Ni (uniaxial strain ε = +1.6% along [001]) was studied in SCAN, where its density of states N(E) averaged over approximately E<sub>F</sub> ± 0.2 eV equals 1.186 states/eV per atom, its mean Fermi speed equals 3.620 10⁵ m/s, its degree of spin polarisation around E<sub>F</sub> equals -76.24 %, its highest spin magnetic moment among all atomic sites equals 0.765 μB, its strain energy equals 1.003 meV per atom and its uniaxial tensile stress (negative in compression) equals 2.835 GPa. Experiment gives unstrained Ni (Fm-3m) an ordered moment of 0.62 μB (for Ni, neutron scattering).
Within DFT (r2SCAN), Ni3Si5As [P3m1] is found to have a density of states N(E) averaged over approximately E<sub>F</sub> ± 0.2 eV of 0.237 states/eV per atom.